DFT results

1. rocksalt strontium sulfide, uniaxially strained by +0.8% along [111]: PET-OMAD-S (machine-learned potential) volume 26.7 Å³/atom [lab value: unstrained SrS (Fm-3m): volume 27.26 Å³/atom (diffraction)]
2. Y4Sb2S3 (P-3m1), on the lattice of Bi4Sb2S3: r²SCAN+D3(BJ) lowest optical phonon at the zone centre (negative if imaginary) 34.03 cm⁻¹
3. Co2PtNiAlSi (I212121): PET-OMAD-S (machine-learned potential) lowest optical phonon at the zone centre (negative if imaginary) 83.88 cm⁻¹
4. Ba2LiCu (P4/mmm): DFT-PBEsol (remark: doubtful) mean Fermi velocity 3.265 10⁵ m/s
5. alpha-Bi2O3 (P21/c), at 5 GPa: DFT (r2SCAN) lowest optical phonon at the zone centre (negative if imaginary) 42.89 cm⁻¹, mean electronic relative permittivity 6.314, long-wavelength refractive index (mean over directions) 2.513 [lab value: Bi2O3 (monoclinic, P21/c) at ambient pressure: refractive index 2.45 (at 589 nm, only one index listed)]
6. LuPdSi (P63/mmc): DFT (r2SCAN) density 9.406 g/cm³, mean distance to the nearest neighbour 2.643 Å, lattice constant a 4.259 Å, lattice constant c 6.956 Å, mean distance from the Lu site to its 12 nearest neighbours 3.012 Å
7. VNIBr3 (P-1): r²SCAN+D3(BJ) (remark: doubtful: it relaxed to a cell whose proportions differ from the given one's by over 8%) formation energy -0.71 eV/atom
8. MgZn2SSe2 (I-4m2), +2% biaxial strain in the (100) plane: hybrid DFT (HSE06) computed band gap 2.80 eV